DFT results

compound, space group, case, expt., theory, result
pyrite-type magnesium difluoride, -, "(001) slab, 5.0 Å thick", bulk MgF2 (P42/mnm): band gap = 12.4 eV (reflectance), PBE0@PBE, calculated Eg 8.66 eV
BiAgS, "Pnma, no. 62", "(010) slab, 6.6 Å thick", -, HSE06, electron affinity χ 4.12 eV